Computed values

At the HSE06 level, PaBiO4 in No. 141 shows a theoretical band gap of 3.5 eV.
At the r2SCAN level, Si4BC4P in R3m shows a theoretical band gap of 0.3 eV.
At the G0W0 with spin-orbit coupling level, wurtzite zinc telluride shows a theoretical band gap of 2.3 eV. Experimentally, ZnTe (P63mc) has a band gap of 2.3 eV (nanostructure, micro-photoluminescence of single nanowires at room temperature).
At the HSE06 level, RuHg22Mg8NaSe32 in No. 35 shows a theoretical band gap of 0.7 eV.
According to r²SCAN+U, CoNiSiO4 in No. 74 has a theoretical band gap of 3.0 eV.
According to r²SCAN0, Ca15ZnO16 in F-43m has a theoretical band gap of 6.6 eV.
According to HSEsol, Mg2CdTe3 in Cc has a theoretical band gap of 2.6 eV.
According to HSE06, PbTiP2O8 in No. 15 has a theoretical band gap of 4.2 eV.
At the PBEsol level, Tc3H in No. 194 shows a theoretical band gap of 0.0 eV.
At the r2SCAN level, Ga5Ni6LiO16 in No. 5 shows a theoretical band gap of 0.4 eV.
According to HSE06, HgZn4Te5 in I-4 has a theoretical band gap of 1.7 eV.
According to DD-r²SCANH with spin-orbit coupling, SnZn11Te8Se4 in No. 1 has a theoretical band gap of 1.4 eV.